Crystal & Space group & Case & Functional & Remark & Result & experimental value \\
\hline
rhombohedral Zr$_{2}$GaC & R3m & - & r2SCAN+rVV10 & - & E$_{form}$ -0.84 eV/atom & - \\
tetragonal CsMg$_{4}$As$_{3}$ & P4/mmm & - & DFT-PBEsol & doubtful & static ε$_{r}$ 14.1 & - \\
orthorhombic CaZn$_{3}$S$_{2}$Se$_{2}$ & Amm2 & - & DFT (r2SCAN) & without LO-TO splitting & highest optical phonon frequency at Γ 332 cm^-1 & - \\
In3Al2P2Bi3 & R3m & - & DFT-PBEsol & without LO-TO splitting & highest optical phonon frequency at Γ 304 cm^-1 & - \\
orthorhombic titanium dioxide (TiO$_{2}$) & Pna2$_{1}$ & ε_[010] = -1%, uniaxial & MVS & - & calculated minimum direct band gap 3.972 eV & unstrained TiO2 (anatase, I41/amd): smallest direct gap 3.98 eV (experiment quoted from earlier work) \\
ZrNbAlC & P63mc & - & SevenNet-0 (machine-learned potential) & without LO-TO splitting & highest optical phonon frequency at Γ 532 cm^-1 & - \\
monoclinic Ag$_{2}$CdSiSTe$_{3}$ & Cm & - & DFT (r2SCAN) & - & a 8.566 Å; unit-cell parameter b 8.751 Å; lattice parameter c 7.447 Å; mass per unit volume 5.530 g cm⁻³; average nearest-neighbor distance 2.457 Å; conventional unit cell angle β 124.0 ° & - \\
downeyite (selenium dioxide) & - & - & HSE06+D3(BJ) & without LO-TO splitting & highest optical phonon frequency at Γ 973 cm^-1 & - \\
monoclinic CaPd$_{3}$ZnAl & P2/m & in the unit cell of CaNi$_{3}$ZnAl & PET-OMat-S (machine-learned potential) & without LO-TO splitting & highest optical phonon frequency at Γ 416 cm^-1 & - \\
rhombohedral InGa$_{2}$AlO$_{6}$ & R$\bar{3}$ & - & mBJ & - & m$_{e}$* 0.36 m_0 & - \\
A15 V3As & Pm-3n & - & SevenNet-0 (machine-learned potential) & - & E$_{form}$ -0.38 eV/atom & - \\
tetragonal magnesium germanium arsenide (MgGeAs$_{2}$) & I$\bar{4}$2d & - & DFT (r2SCAN) & - & volume per atom 24.7 Å³ per atom & - \\
orthorhombic Fe$_{3}$Se & Cmcm & - & DFT (r2SCAN) & - & mass per unit volume 7.258 g cm⁻³; average nearest-neighbor distance 2.436 Å; a 3.172 Å; unit-cell parameter b 10.26 Å; lattice parameter c 6.934 Å; Fe-site bond distance averaged over the first neighbor shell 2.663 Å & - \\
cubic ordered Mg$_{0.25}$Hg$_{0.75}$Se & P$\bar{4}$3m & - & PET-OMAD-S (machine-learned potential) & - & polycrystalline longitudinal sound velocity 3.131 km/s; polycrystalline transverse sound velocity 1.427 km/s; θ$_{D}$ from elastic constants 157.6 K & - \\
orthorhombic K$_{2}$Li$_{4}$BiAs & Pmm2 & - & hybrid DFT (HSE06) & - & mass per unit volume 3.092 g cm⁻³; average nearest-neighbor distance 2.812 Å; a 4.639 Å; unit-cell parameter b 6.914 Å; lattice parameter c 6.529 Å; average distance from As to its 6 nearest neighbors 2.646 Å & - \\
Mg3Ga & Pm-3m & - & DFT (r2SCAN) & - & volume per atom 20.0 Å³ per atom & - \\
monoclinic InSbS$_{3}$ & C2/m & -1% isotropic strain within the (100) plane & PET-MAD-S 1.6+D3(BJ) (machine-learned potential) & - & lowest zone-center optical phonon frequency (negative if imaginary) 14.41 cm^-1 & - \\
rhombohedral HgCd$_{2}$S$_{2}$Se & R3m & in the unit cell of HgMg$_{2}$S$_{2}$Se & DFT-PBEsol & - & lowest zone-center optical phonon frequency (negative if imaginary) 16.43 cm^-1 & - \\
tetragonal CrRh$_{4}$ & I4/mmm & - & MACE-MPA-0 (machine-learned potential) & - & E$_{form}$ -0.02 eV/atom & - \\
trigonal MgHg$_{5}$Se$_{4}$Te$_{2}$ & P3m1 & - & DFT-PBEsol & - & calculated band gap 0.00 eV & - \\
tetragonal LaRu$_{2}$GeAs & I4mm & - & HISS & - & calculated band gap 0.00 eV & - \\
hexagonal KNaS & P6$_{3}$/mmc & - & LMBJ & - & hole eff. mass (directional harmonic avg.) 1.504 m_0 & - \\
Al2C & P-3m1 & - & r2SCAN+D3(BJ) & - & lowest zone-center optical phonon frequency (negative if imaginary) 299.8 cm^-1 & - \\
β-hafnium molybdate & - & ε_[100] = -3%, uniaxial & hybrid DFT (HSE06) & - & longest Mo–X distance (X = first-shell neighbor) 2.003 Å; mean lateral strain ε$_{lat}$ 1.722 % & - \\
trigonal ZrW$_{2}$Mo$_{2}$C$_{5}$ & P3m1 & - & DFT-PBEsol & - & bulk modulus B$_{0}$ 337 GPa & - \\
rhombohedral ordered W$_{1.5}$Mo$_{1.5}$Al & R32 & - & SCAN & - & E$_{form}$ -0.17 eV/atom & - \\
Zn2SnGeAs4 & I-4 & - & DFT-PBEsol & - & E$_{form}$ -0.13 eV/atom & - \\
hexagonal Au$_{3}$Cu & P6$_{3}$/mmc & - & AM05 & - & density of states within about 0.2 eV of the Fermi energy 0.284 states/eV per atom & - \\
RbTlCuAuI4 & C2 & - & DFT-PBEsol & without LO-TO splitting & highest optical phonon frequency at Γ 249 cm^-1 & - \\
Mo3In & P4/mmm & - & DFT (r2SCAN) & - & mass per unit volume 9.803 g cm⁻³; average nearest-neighbor distance 2.755 Å; a 3.330 Å; lattice parameter c 6.152 Å; Mo-site bond distance averaged over the first neighbor shell 2.863 Å & - \\
NiAs-type PtSn & P63/mmc & -1.5% biaxial strain in the (0001) plane & revTPSS & - & calculated band gap 0.00 eV & unstrained PtSn (B8_1, P63/mmc): band gap 0 eV (a metal, no gap) \\
full-Heusler Co$_{2}$FeAl & - & ε_[111] = -0.75%, uniaxial & optB88-vdW & - & volume per atom 11.4 Å³ per atom & - \\